Crystal, Space group, Functional, Remark, Result, measured
CrBaTe2, Cmcm, r2SCAN+rVV10, -, largest atom-resolved magnetic moment 3.66 μB; spontaneous magnetization 0.00 T; E(lowest non-FM order) − E(FM) -46.7 meV per magnetic atom, -
Al4CrO10H5, Cmc21, r2SCAN+rVV10, -, largest atom-resolved magnetic moment 2.37 μB; spontaneous magnetization 0.00 T; E(lowest non-FM order) − E(FM) -1 meV per magnetic atom, -
GdSbO2Br2, P4mm, r2SCAN+rVV10, -, largest atom-resolved magnetic moment 6.86 μB; spontaneous magnetization 0.00 T; E(lowest non-FM order) − E(FM) -2 meV per magnetic atom, -
CoLi3N2, P-4m2, DFT (r2SCAN), -, largest atom-resolved magnetic moment 2.25 μB; spontaneous magnetization 0.00 T; magnitude of the spin polarisation of the Fermi-level density of states 0.0 %; E(lowest non-FM order) − E(FM) -300 meV per magnetic atom, -
C15 Laves phase Rh2Ba, -, DFT (r2SCAN), -, largest atom-resolved magnetic moment 0.28 μB; spontaneous magnetization 0.10 T; magnitude of the spin polarisation of the Fermi-level density of states 34 %; E(lowest non-FM order) − E(FM) 8.9 meV per magnetic atom, -
L12 PtFe3, -, DFT (r2SCAN), -, largest atom-resolved magnetic moment 3.11 μB; spontaneous magnetization 2.08 T; magnitude of the spin polarisation of the Fermi-level density of states 77 %; E(lowest non-FM order) − E(FM) 118 meV per magnetic atom, "ordered moment = 2.7 μB (ordered fcc, for Fe), saturation moment per atom = 2.2 μB (Cu3Au (L1_2) type, ordered, extrapolated to 0 K, magnetization)"
Tl2MnVI6, Fm-3m, r2SCAN+rVV10, -, largest atom-resolved magnetic moment 4.46 μB; spontaneous magnetization 0.26 T; E(lowest non-FM order) − E(FM) 10 meV per magnetic atom, -
FeTa4P, P4/mcc, DFT (r2SCAN), the magnetic order is undecided, largest atom-resolved magnetic moment 1.39 μB; spontaneous magnetization 0.00 T; magnitude of the spin polarisation of the Fermi-level density of states 0.0 %; E(lowest non-FM order) − E(FM) -2 meV per magnetic atom, -
Fe6ZnO7, P-6, r2SCAN+U, -, largest atom-resolved magnetic moment 3.31 μB; spontaneous magnetization 0.00 T; E(lowest non-FM order) − E(FM) -50 meV per magnetic atom, -
CdZr, P4mm, DFT (r2SCAN), the magnetic order is undecided, largest atom-resolved magnetic moment 0.47 μB; spontaneous magnetization 0.00 T; magnitude of the spin polarisation of the Fermi-level density of states 0.0 %; E(lowest non-FM order) − E(FM) -0.6 meV per magnetic atom, -
Ir3S8, R-3, DFT (r2SCAN), -, largest atom-resolved magnetic moment 0.22 μB; spontaneous magnetization 0.00 T; E(lowest non-FM order) − E(FM) -17 meV per magnetic atom, -
LiNi2VO4, Cmmm, r2SCAN+U, -, largest atom-resolved magnetic moment 1.67 μB; spontaneous magnetization 0.32 T; E(lowest non-FM order) − E(FM) -81 meV per magnetic atom, -
CoNiBeSi, P42/mmc, DFT (r2SCAN), -, largest atom-resolved magnetic moment 0.89 μB; spontaneous magnetization 0.31 T; magnitude of the spin polarisation of the Fermi-level density of states 35 %; E(lowest non-FM order) − E(FM) 34 meV per magnetic atom, -
CrTiSi4, F222, DFT (r2SCAN), -, largest atom-resolved magnetic moment 1.33 μB; spontaneous magnetization 0.00 T; magnitude of the spin polarisation of the Fermi-level density of states 0.0 %; E(lowest non-FM order) − E(FM) -12.9 meV per magnetic atom, -
Ir8Fe, I4/mmm, DFT (r2SCAN), -, largest atom-resolved magnetic moment 3.03 μB; spontaneous magnetization 0.00 T; magnitude of the spin polarisation of the Fermi-level density of states 0.0 %; E(lowest non-FM order) − E(FM) -114 meV per magnetic atom, -
Co2BaNaO4, I-4, r2SCAN+U, -, largest atom-resolved magnetic moment 2.79 μB; spontaneous magnetization 0.10 T, -
O3-TiNaS2, -, DFT (r2SCAN), the magnetic order is undecided, largest atom-resolved magnetic moment 0.77 μB; magnitude of the spin polarisation of the Fermi-level density of states 0.0 %, -
Mn2ThGe2, I4/mmm, DFT (r2SCAN), -, largest atom-resolved magnetic moment 3.60 μB; spontaneous magnetization 0.00 T; magnitude of the spin polarisation of the Fermi-level density of states 0.0 %; E(lowest non-FM order) − E(FM) -135 meV per magnetic atom, "Mn2ThGe2 (phase not stated): ordered moment = 1.8 μB (for Mn, 80 K, approximate, common to the compound series, neutron diffraction)"
Ti2Fe3Sb2, R3m, DFT (r2SCAN), -, largest atom-resolved magnetic moment 1.53 μB; spontaneous magnetization 0.00 T; magnitude of the spin polarisation of the Fermi-level density of states 0.0 %; E(lowest non-FM order) − E(FM) -37 meV per magnetic atom, -
Zr2HfSb3, Cmcm, DFT (r2SCAN), the magnetic order is undecided, largest atom-resolved magnetic moment 0.04 μB; spontaneous magnetization 0.02 T; magnitude of the spin polarisation of the Fermi-level density of states 16 %; E(lowest non-FM order) − E(FM) 0.0 meV per magnetic atom, -
B2 TaRu, Pm-3m, DFT (r2SCAN), -, largest atom-resolved magnetic moment 0.51 μB; spontaneous magnetization 0.20 T; magnitude of the spin polarisation of the Fermi-level density of states 59 %; E(lowest non-FM order) − E(FM) 5 meV per magnetic atom, -
UNaO3, Pnma, DFT (r2SCAN), -, largest atom-resolved magnetic moment 0.91 μB; spontaneous magnetization 0.00 T; E(lowest non-FM order) − E(FM) -10 meV per magnetic atom, "ordered moment = 0.2 μB (for U, roughly, at a low temperature, by neutron diffraction, on a powder)"
Al2RuCo, Fm-3m, DFT (r2SCAN), -, largest atom-resolved magnetic moment 0.61 μB; spontaneous magnetization 0.00 T; magnitude of the spin polarisation of the Fermi-level density of states 0.0 %; E(lowest non-FM order) − E(FM) -8 meV per magnetic atom, -
SnMn2SeS3, Amm2, r2SCAN+rVV10, -, largest atom-resolved magnetic moment 4.30 μB; spontaneous magnetization 0.00 T; E(lowest non-FM order) − E(FM) -93 meV per magnetic atom, -